Crystal & Symmetry & Case & Method & Theoretical bandgap energy [eV] & expt. \\
\hline
inverse spinel Mg2SnO4 & Imma & - & HSE06@PBE & 4.16 & - \\
PdNi7Ge4Si4 & Pm & - & GGA-PBE & 0.00 & - \\
baddeleyite-type titania & - & - & rSCAN & 2.58 & TiO2 (phase not stated): band gap 3.03 eV (300 K) \\
NaSnS2 & Imma, no. 74 & - & GGA-PBE & 0.00 & - \\
lanthanum monoarsenide (LaAs) & F-43m, no. 216 & - & HSE06+D3(BJ)+SOC & 2.00 & - \\
La2GeBr2 & - & two-dimensional crystal & HSE06@PBE & 0.78 & - \\
CoPt2Al & P3m1 & at 10 GPa & r²SCAN & 0.00 & - \\
Mg4HfTiO8 & P2221 & +2.4% biaxial strain in the (001) plane & HSE06 & 5.32 & - \\
TaRuN2 & P3m1, no. 156 & at p = 10 GPa & r²SCAN & 0.00 & - \\
K2TaNbSe6 & Fm-3m & at 4 GPa & TPSS & 0.00 & - \\
ordered Mo0.5W0.5S2 & P-6m2, no. 187 & (0001) biaxial strain, ε = -0.5% & HSE06 & 1.35 & unstrained Mo0.5W0.5S2 (alloy, P63/mmc): band gap 1.4 eV (photoluminescence at ambient conditions) \\
LaAgTa2O7 & I-4m2, no. 119 & ε_[110] = -3%, uniaxial & optB88-vdW & 1.35 & - \\
wurtzite InAs & P63mc & - & HSE06 & 0.47 & InAs (wurtzite, P63mc): band gap 0.48 eV (nanostructure, 10 K, polarized photocurrent spectroscopy) \\
AgPO3 & R-3c & - & GGA-PBE & 0.00 & - \\
La3Pt3As4 & I-43d, no. 220 & - & GGA-PBEsol & 0.00 & - \\
H4MnO2BrCl & Cm & - & HSE06 & 4.65 & - \\